marcasite-type FeSe2 (Pnnm), +2.4% uniaxial strain along [010], other dimensions held by GW (G0W0 from PBE) (remark: doubtful) => theoretical smallest direct gap 0.733 eV
TiSnS$_{4}$ (titanium tin sulfide) (P3m1) by DFT-HSE06 => theoretical smallest direct gap 1.332 eV
Lu$_{2}$GaScO$_{6}$ (lutetium gallium scandium oxide) (P$\bar{6}$m2) by HSE03 => theoretical smallest direct gap 4.538 eV
calcite-type AlBO$_{3}$ by WC => theoretical smallest direct gap 5.930 eV
GaIn$_{5}$N$_{6}$ (gallium indium nitride) (P3m1) by DFT-HSE06 => theoretical smallest direct gap 0.887 eV
In$_{2}$GaAlS$_{6}$ (indium gallium aluminum sulfide) (Cm) by HSE06@PBE => theoretical smallest direct gap 2.552 eV
Bi$_{2}$ScAlO$_{6}$ (bismuth scandium aluminum oxide) (P4/mmm) by DFT-PBEsol => theoretical smallest direct gap 0.948 eV
CO$_{2}$ (P4$_{2}$/mnm) by LDA (VWN) => theoretical smallest direct gap 1.199 eV
Na$_{2}$KS$_{3}$ (sodium potassium sulfide) (Amm2), +0.75% uniaxial strain along [100] by HSE06@PBE => theoretical smallest direct gap 2.705 eV
MgHf$_{2}$O$_{5}$ (magnesium hafnium oxide) (Cmcm) by LDA+U => theoretical smallest direct gap 4.778 eV
Pb$_{2}$STe (C2/m) by DFT-r2SCAN => theoretical smallest direct gap 0.831 eV
h-BN (P6$_{3}$/mmc), started as P63/mmc by PBE0@PBE => theoretical smallest direct gap 5.561 eV [measured: BN (hexagonal (layered), P63/mmc): smallest direct gap = 6.42 eV (film, 300 K, photocurrent excitation spectroscopy)]
InGaTe$_{2}$ (indium gallium telluride) (I222) by DFT-HSE06 (remark: doubtful: the step to a band edge, which was taken from another method's bands, may not hold here) => theoretical smallest direct gap 0.509 eV
CuPt-ordered GaInP$_{2}$, +1.5% uniaxial strain along [0001], other dimensions held by PW91 => theoretical smallest direct gap 0.397 eV [measured: unstrained Ga0.5In0.5P (CuPt-ordered, R3m): band gap = 1.85 eV (298 K, ordered alloy, smallest gap observed)]
GeO$_{8}$SiZr$_{2}$ (I$\bar{4}$) by HSE06@PBE => theoretical smallest direct gap 6.359 eV
zincblende CdS (F$\bar{4}$3m) by DFT-PBE => theoretical smallest direct gap 1.037 eV [measured: band gap = 2.42 eV (sphalerite, 298 K)]
WMo$_{2}$S$_{6}$ (tungsten molybdenum sulfide) (Cm), +1.5% biaxial strain in the (001) plane by vdW-DF2 => theoretical smallest direct gap 0.622 eV
YLuF$_{6}$ (yttrium lutetium fluoride) (P2/m) by WC => theoretical smallest direct gap 7.138 eV
Br$_{2}$I$_{2}$PbSn (Pm) by rev-vdW-DF2 => theoretical smallest direct gap 1.744 eV
GaAlS$_{3}$ (gallium aluminum sulfide) (Cc), -0.75% biaxial strain in the (001) plane by PBE0@PBE => theoretical smallest direct gap 4.107 eV
Ga2AlAs3 (Imm2), +1.6% biaxial strain in the (001) plane by DFT-PBEsol => theoretical smallest direct gap 0.636 eV
ScCu2GaO4 (P-3m1), +0.8% uniaxial strain along [0001] by GW (G0W0 from PBE) => theoretical smallest direct gap 2.799 eV
TiPtSi (titanium platinum silicide) (F$\bar{4}$3m), -0.8% biaxial strain in the (001) plane by PBE0 => theoretical smallest direct gap 3.331 eV
BVO4 (I-4), at 6 GPa by DFT-r2SCAN => theoretical smallest direct gap 3.340 eV